Computed values

## Cd2Ge2Sb3N (C2), (10-1) surface
r²SCAN results
valence band maximum below the vacuum level: 4.4 eV

## 5H-VBaO3
r²SCAN results
net spin moment: 0.0 μB per atom

## cubic RhMgSb (F-43m), (110) facet
r²SCAN results
electron work function: 4.2 eV

## dimorphite (tetraarsenic trisulfide) (Pnma), (211) facet
r²SCAN+D4 results
surface energy γ: 0.2 J m-2

## orthorhombic HfCs2S3 (Cmcm)
r²SCAN results
net spin moment: 0.0 μB per atom

## zinc-blende ZnS
r²SCAN+rVV10 results
net spin moment: 0.0 μB per atom

## cubic AlMn3C (Pm-3m)
r²SCAN+DMFT at 600 K with a fixed double counting, paramagnetic results
Eg (DMFT, paramagnetic): 0.0 eV
largest unscreened (instantaneous) local moment along one axis within DMFT: 2.48 μ_B
largest persistent on-site moment along one axis in the paramagnetic DMFT solution: 1.64 μ_B

## monoclinic Cd2MgTe3 (Cc)
HSE06 results
calculated electronic band gap: 2.1 eV

## SrLaIn (Pnma)
r²SCAN results
rigidity modulus: 21 GPa
modulus of elasticity in tension: 50 GPa

## LiCaBO3 (Pbca)
r²SCAN results
heat of formation: -2.9 eV per atom

## monoclinic SnZnAsP (Cc), (110) facet
r²SCAN+rVV10 results
surface energy γ: 0.9 J m-2

## triclinic Mo2MgLa4O12 (P-1)
r²SCAN+U results
largest local moment: 0.50 μ_B
μ_0M_s: 0.00 T
ferromagnetic stabilization energy relative to the lowest competing magnetic order: -1.9 meV per magnetic atom

## orthorhombic AgCu8 (Immm)
r²SCAN results
atomic volume: 12 A^3/atom

## Bi2HgO5 (Pbca)
HSE06 results
calculated direct gap Eg^dir: 1.29 eV

## L12 Pt3Co
r²SCAN results
bulk modulus K: 244 GPa

## monoclinic SbSe2 (C2/m)
vdW-DF-cx results
atomic volume: 26 A^3/atom

## LiBeH3 (C2)
r²SCAN results
first-step weight loss due to H2 release: 5.31 %

## antimonselite (antimony(III) selenide), (301) facet
r²SCAN+rVV10 results
surface energy γ: 0.3 J m-2

## tetragonal SrLi2SiS4 (I-42m)
HSE06 results
calculated direct gap Eg^dir: 3.78 eV
measured: band gap = 3.94 eV (powder, 295 K, diffuse reflectance)

## BiNb2O6F (Imma)
r²SCAN results
net spin moment: 0.0 μB per atom

## V3O6(AsO4) (P-4)
r²SCAN+U results
crystallographic density Dx: 3.75 g/cm3
energy relative to competing phases: 5 meV atom⁻¹

## chalcopyrite zinc tin diphosphide (I-42d)
r²SCAN results
atomic volume: 23 A^3/atom

## monoclinic Pt2Rh2Re (C2/m)
r²SCAN results
net spin moment: 0.0 μB per atom

## BaMgF4 (C2/c)
r²SCAN results
rigidity modulus: 26 GPa
modulus of elasticity in tension: 70 GPa
measured: BaMgF4 (orthorhombic, Cmc21): shear modulus = 33.18 GPa (293 K, Hill average of single-crystal constants, ultrasonic pulse)